Compound & Symmetry & System & Theory & Calculated band gap [eV] & experiment \\
\hline
tetragonal PbTiO3 & P4mm & -1% uniaxial strain along [001] & LAK & 2.24 & - \\
Zr3HfO8 & P-4m2, #115 & - & DFT (PBEsol) & 4.07 & - \\
Na2TaNbO6 & Pmm2, #25 & - & HSE06@PBE & 4.03 & - \\
In2Ga3As5 & R3m & -1% biaxial strain in the (0001) plane & DFT-LDA & 0.00 & Ga0.6In0.4As (alloy, F-43m): band gap 0.9 eV (polycrystal, direct, n-type, extrapolated to 0 K, optical absorption) \\
TaAg & P4/nmm, #129 & at the lattice parameters of ZrAg & LAK & 0.00 & - \\
Hg6S2Se3Te & P3m1, #156 & -1% (0001) biaxial strain & DFT (PBEsol) & 0.00 & - \\
Bi5Sb3Se12 & Pm, #6 & - & PBE0@PBE & 2.04 & - \\
MgF2 & Imma, #74 & initial structure: Imma & AM05 & 6.66 & MgF2 (P42/mnm): band gap 12.2 eV \\
MgSnN2 & P3m1, #156 & - & HSE06 hybrid DFT & 0.76 & MgSnN2 (alloy, Fm-3m): band gap 2.3 eV \\
BaSrTiSnO6 & F-43m, #216 & -1.5% (001) biaxial strain & HSE06+D3(BJ)-ATM & 5.04 & - \\
zinc blende CuCl & F-43m, #216 & +1.5% (110) biaxial strain & PBE+D3(BJ) & 0.54 & unstrained CuCl (F-43m): band gap 3.3 eV \\
monoclinic KO3Cl & P21/m, #11 & sheared by +2.25% between the [100] and [010] axes & RPBE & 5.53 & unstrained KO3Cl (P21/m): band gap 8.0 eV (reflection and photoemission yield spectra) \\
Sc3Al2N5 & C2/m & +1.5% uniaxial strain along [100] & DFT-LDA & 0.47 & - \\
HAlO2 & Pa-3 & +0.8% uniaxial strain along [001] & DFT-LDA & 5.39 & - \\
SiGe & P-6m2, #187 & +1% [11-20] uniaxial strain & DFT (PBE) & 0.26 & Si0.5Ge0.5 (alloy, amorphous): optical gap 1.45 eV (film, hydrogenated a-Si,Ge:H, about 50 at.% Ge, glow discharge, Tauc plot) \\
MgCd4O5 & R-3m & - & DFT (PBEsol) & 0.00 & - \\
InGaAl3Sb5 & Imm2 & - & revPBE+D3(BJ) & 0.69 & - \\
MgCdZnO3 & P3m1, #156 & -1% (0001) biaxial strain & DFT-LDA & 1.08 & - \\
Na2MnCl4 & Pbam & +1.5% uniaxial strain along [001] & DFT (PBE) & 2.07 & - \\
Ga4Al2P5As & Cm & -2% biaxial strain in the (001) plane & HSE06@PBE & 1.97 & - \\
NbSTe & P-6m2, #187 & - & r2SCAN meta-GGA & 0.00 & - \\
CaSn3Se2S2 & P4/mmm & -2% biaxial strain in the (001) plane & r2SCAN meta-GGA & 0.00 & - \\
Ag2InGe & Fm-3m, #225 & at the lattice parameters of Ni2InGe & DFT (PBE) & 0.00 & - \\
hexagonal Ge2Sb2Te5 & P-3m1 & +2% uniaxial strain along [11-20] & DFT-LDA & 0.00 & unstrained Ge2Sb2Te5 (hexagonal, P-3m1): optical gap 0.5 eV \\
Cd4ZnSeS4 & Cm, #8 & +2.4% [010] uniaxial strain & DFT (PBEsol) & 0.99 & - \\
BiAs2SbSe3Te3 & - & sheet & HSE06@PBE & 1.05 & - \\
TiSnS4 & P3m1, #156 & +1% (0001) biaxial strain & DFT (PBEsol) & 0.32 & - \\
Al3InP4 & P-43m & -1% uniaxial strain along [001] & B3LYP & 2.96 & - \\
AuCuI2 & R3m, #160 & - & HSE06 hybrid DFT & 1.51 & - \\
As2ScSbSe2Te4 & - & sheet & DFT (PBEsol) & 0.61 & - \\
ScInN2 & P3m1, #156 & - & GW (G₀W₀@PBE) & 2.02 & - \\
Ni4GeSi & Pmc21, #26 & -2.4% (100) biaxial strain & DFT (PBEsol) & 0.00 & - \\